Hf3Ti in P-6m2 was studied in r2SCAN meta-GGA, where its total magnetic moment per atom equals 0.00 Bohr magnetons per atom.
Within r2SCAN meta-GGA, Pr2HfS5 in Pnma is found to have an E_f of -2.19 eV/atom.
Within r²SCAN+rVV10, Ba7F8S3 in R-3m is found to have a total magnetic moment per atom of 0.00 Bohr magnetons per atom.
The (111) facet of vanadium dioxide chloride (VO2Cl) in P4/n was studied in r²SCAN+rVV10 (remark: perhaps lowered by a distortion), where its specific surface energy equals 0.19 J m⁻².
LuAG garnet was studied in HSE06 hybrid DFT, where its theoretical band-gap energy equals 6.61 eV. Experiment gives it an optical gap of 7.28 eV (8 K, host exciton peak).
CoNi in R-3m was studied in r2SCAN meta-GGA, where its E_f equals 0.01 eV/atom.
Within r2SCAN meta-GGA, Li4Ba6Mg2NF17 in Cmmm is found to have a shear modulus G of 45 GPa and a Young modulus of 114 GPa.
Within DFT (PBEsol), Al5GeTi2 in Cmmm is found to have an E_f of -0.42 eV/atom.
B18Si4Ta14Ti2W in Cmmm was studied in r2SCAN meta-GGA, where its shear modulus G equals 221 GPa and its Young modulus equals 525 GPa.
Within optB86b-vdW, CuLaO2 in R-3m is found to have a total magnetic moment per atom of 0.00 Bohr magnetons per atom.
Ag2BeGeSe4 in I-4 was studied in r2SCAN meta-GGA, where its V/N equals 23.0 Å3/atom.
Within r²SCAN+rVV10, Ba3GaSe5 in P-1 is found to have a theoretical band-gap energy of 1.78 eV.
Within HSE06 hybrid DFT, Ba3(PO4)2 in R-3m is found to have a theoretical band-gap energy of 7.00 eV.
GdO4Rb2Sc in P2/c was studied in r2SCAN meta-GGA, where its bulk modulus equals 94 GPa.
Within r2SCAN meta-GGA, Hf29RuN40 in C2/m (remark: the magnetic order is undecided) is found to have a largest atomic magnetic moment of 1.09 μ_B, a μ_0M_s of 0.03 T and a lowest energy among non-FM spin configurations, referenced to FM of 0.0 meV per magnetic atom.
Within r²SCAN0, Sr3Y8AgF32 in Cm (remark: the magnetic order is undecided) is found to have a total magnetic moment per atom of 0.02 Bohr magnetons per atom.
Ag2Au2Ta3 in I4/mmm was studied in r2SCAN meta-GGA, where its theoretical band-gap energy equals 0.00 eV.
Within r²SCAN+U, Mg15O20TiV4 in P2_1/m is found to have a shear modulus G of 125 GPa and a Young modulus of 302 GPa.
Within r²SCAN+rVV10, AlCl2O6Sr4Y(001) surface in Pmma is found to have a semilocal IP of 5.96 eV and an EA (semi-local DFT) of 1.65 eV.
Within r²SCANh, K6Mo2O9 in Fm-3m is found to have an E_f of -2.07 eV/atom.
BaBe(PO4)F in P21/c was studied in r2SCAN meta-GGA, where its shear modulus G equals 36 GPa and its Young modulus equals 94 GPa.
Within r2SCAN meta-GGA, Al2Cu3 in I4/mmm is found to have a V/N of 12.5 Å3/atom.
Within r2SCAN meta-GGA, Na2O4Sr in I-42d is found to have an E_f of -1.54 eV/atom.
AsPdS in P2_13 was studied in r2SCAN meta-GGA, where its total magnetic moment per atom equals 0.00 Bohr magnetons per atom.
NaPSn in R3m was studied in r²SCAN+rVV10, where its shear modulus G equals 14 GPa and its Young modulus equals 37 GPa.
Cu16Mg8RuS8Se24Si7 in Cm was studied in r²SCANh, where its V/N equals 21.1 Å3/atom.
Within PET-MAD corrected by r²SCAN, by classical dynamics, HNa3O2 in Pnma (element: Na, temperature: 600, vacancies: 2) (remark: an upper limit) is found to have a log₁₀ D*(Na) (value or upper bound, 600 K, 2% Na vacancies, MD with a DFT-corrected MLIP) of -5.90 cm²/s and a log₁₀ σ_Na (ionic, 600 K, 2% of Na sites vacant, value or upper limit) of -0.86 log₁₀ of S/cm.
Within r2SCAN meta-GGA, Cr2F8Sn in P2/c is found to have a shear modulus G of 31 GPa and a Young modulus of 73 GPa.
Within r²SCAN+rVV10, InAl3Te6 in P32 is found to have a V/N of 32.8 Å3/atom.
Within r2SCAN meta-GGA, Ni7Pt2(001) surface in C2/m (slab: large) is found to have a DFT-r2SCAN adsorption energy of atomic oxygen of 0.92 eV.
The (001) facet of uranyl sulfate (UO2(SO4)) in C2/m was studied in r²SCAN+rVV10, where its E_vac − E_VBM equals 8.51 eV.
The (001) surface of LiMgFeCr2NbO8 in C2/m was studied in RPBE, where its RPBE E_ads(CO2, molecular) equals -0.68 eV.